{"compound": "AuPb3", "space_group": "I-42m", "method": "PET-OMAD-S (machine-learned potential)", "formation energy [eV/atom]": -0.05, "measured": "formation enthalpy -6.399 kJ/mol (298 K, drop solution calorimetry in liquid lead)"}
{"compound": "Mg2Cd3Te5", "space_group": "Imm2", "method": "DFT (LDA)", "remark": "doubtful: it includes the strain energy of another functional's geometry", "formation energy [eV/atom]": -0.53}
{"compound": "SrAu3", "space_group": "R-3m", "method": "BLYP", "remark": "doubtful: it includes the strain energy of another functional's geometry", "formation energy [eV/atom]": -0.67}
{"compound": "Lu2PbCl2", "space_group": "R-3m", "method": "r2SCAN+rVV10", "formation energy [eV/atom]": -1.55}
{"compound": "MgPdF6", "space_group": "#148", "method": "DFT-PBEsol", "formation energy [eV/atom]": -2.13}
{"compound": "FeTi2Si2", "space_group": "#127", "method": "r2SCAN+rVV10", "formation energy [eV/atom]": -0.68}
{"compound": "Au3Zn", "space_group": "#166", "method": "vdW-DF-C09", "remark": "doubtful: it includes the strain energy of another functional's geometry", "formation energy [eV/atom]": -0.09}
{"compound": "Ba4Zn3F14", "space_group": "#189", "method": "MS-B86bl", "remark": "doubtful: it includes the strain energy of another functional's geometry", "formation energy [eV/atom]": -3.05}
{"compound": "SrAu3Ga", "space_group": "#129", "method": "DFT (LDA)", "remark": "doubtful: it includes the strain energy of another functional's geometry", "formation energy [eV/atom]": -0.56}
{"compound": "ordered InSe0.25S0.75", "space_group": "#1", "method": "rev-vdW-DF2", "formation energy [eV/atom]": -0.57}
{"compound": "CrSeI", "space_group": "Pmmn", "method": "DFT (LDA)", "remark": "doubtful: it includes the strain energy of another functional's geometry", "formation energy [eV/atom]": -0.46}
{"compound": "Al3N2P", "space_group": "#36", "method": "DFT-PBEsol", "formation energy [eV/atom]": -1.08}
{"compound": "Ba4Pd8As4Bi3Sb", "space_group": "Amm2", "method": "MS-PBEl", "remark": "doubtful: it includes the strain energy of another functional's geometry", "formation energy [eV/atom]": -0.76}
{"compound": "Nb2Ta2VAl", "space_group": "C2/m", "method": "SCAN", "remark": "doubtful: it includes the strain energy of another functional's geometry", "formation energy [eV/atom]": -0.07}
{"compound": "Ti2Pt3Zn", "space_group": "C2/m", "method": "DFT-HSE06", "remark": "doubtful: it includes the strain energy of another functional's geometry", "formation energy [eV/atom]": -0.99}
{"compound": "SrPd2As3P", "space_group": "#44", "method": "DFT-PBEsol", "formation energy [eV/atom]": -0.47}
{"compound": "ZrS2I2", "space_group": "#2", "method": "r2SCAN+D3(BJ)", "formation energy [eV/atom]": -1.31}
{"compound": "ordered Sn0.25Ge0.75", "space_group": "#44", "method": "DFT-PBEsol", "formation energy [eV/atom]": 0.07}
{"compound": "InGa2TeSe2", "space_group": "#8", "system": "atomically thin sheet, 1-layer", "method": "vdW-DF-cx", "remark": "doubtful: it includes the strain energy of another functional's geometry", "formation energy [eV/atom]": -0.40}
{"compound": "TiRuPtAl", "space_group": "#99", "method": "DFT-r2SCAN", "formation energy [eV/atom]": -0.96}
{"compound": "FeRhPdZn", "space_group": "F-43m", "method": "MACE-MPA-0 (machine-learned potential)", "formation energy [eV/atom]": -0.27}
{"compound": "PdCu4Ni2", "space_group": "#2", "method": "DFT-HSE06", "remark": "doubtful: it includes the strain energy of another functional's geometry", "formation energy [eV/atom]": 0.04}
{"compound": "MnCu2Ga", "space_group": "#225", "method": "SevenNet-l3i5 (machine-learned potential)", "formation energy [eV/atom]": -0.07}
{"compound": "Pt4NiAl2Co3", "space_group": "Amm2", "method": "DFT-PBEsol", "formation energy [eV/atom]": -0.44}